Computed values

Crystal & Symmetry & Case & Method & Volume [Å³ per atom] & experimental value \\
\hline
InAl3PAs3 & Pmm2 & at 4 gigapascals & DFT (r2SCAN) & 22.4 & - \\
Ta2Nb2Pt & Cm & +3.6% uniaxial strain along [010] & DFT (r2SCAN) & 17.6 & - \\
GaAl3N3As & R3m & - & LAK & 13.4 & - \\
ordered MgSe0.5S0.5 & P4/mmm & m/n superlattice, m = 1, n = 1 & PET-OMat-S (machine-learned potential) & 19.4 & - \\
CoPt8 & I4/mmm & at 5 gigapascals & DFT (PBEsol) & 14.4 & - \\
Bi2RuAlO6 & R-3 & - & DFT (r2SCAN) & 11.7 & - \\
Ni2In & Fd-3m & - & BEEF-vdW & 14.4 & Ni2In (P63/mmc): volume = 12.97 Å³/atom (diffraction) \\
GaAl2PAs2 & P3m1 & - & PBEsol+D3 & 21.8 & - \\
CsLiZnO2 & I-4m2 & - & DFT (r2SCAN) & 15.2 & - \\
Co4Ni & Immm & +2.4% biaxial strain parallel to (100) & DFT (r2SCAN) & 11.1 & - \\
Mo2H & I41/amd & - & DFT (r2SCAN) & 11.2 & - \\
TaMo3 & Fm-3m & - & DFT (PBEsol) & 15.8 & - \\